First-principles data

Task: estimate the HISS result for tetragonal Sr2ZrPd3Sb4 (P-4m2).
Answer: volume 24 Å³/atom

Q: What does rVV10 give for monoclinic ordered Ti0.5Zr0.5SeTe (C2/m) (with the lattice vectors of HfZrSe2Te2)?
A: The density of states within about 0.2 eV of the Fermi level is 0.311 states/eV per atom.

Q: What does r²SCAN give for hexagonal ordered W0.8Mo0.2N (P-6m2) (-1.5% (11-20) biaxial strain)?
A: The volume is 10 Å³/atom.

Task: estimate the GFN1-xTB (tight binding) result for ZnTi2O4 (Fd-3m) (-1% biaxial strain in the (111) plane).
Answer: volume 10 Å³/atom

Experiment gives PdSe2 (Pbca) a volume of 21.20 Å³/atom (diffraction).
Task: estimate the GGA-PBEsol result for 1T-PdSe2 (P-3m1).
Answer: volume 19 Å³/atom

Task: estimate the r²SCAN result for monoclinic LaRuGeSi (P2_1/m).
Answer: bulk modulus 119 GPa

Task: estimate the GAM result for Zn4STe3 (P3m1).
Answer: elastic constant C13 18.97 GPa, elastic constant C33 83.97 GPa, elastic constant C44 18.75 GPa, Poisson's ratio (Hill average) 0.275, longitudinal speed of sound in a polycrystal 3.680 km/s and transverse speed of sound in a polycrystal 2.051 km/s

Q: What does PBE0@PBE give for orthorhombic WSO6 (Cmmm)?
A: The computed smallest direct gap is 3.517 eV.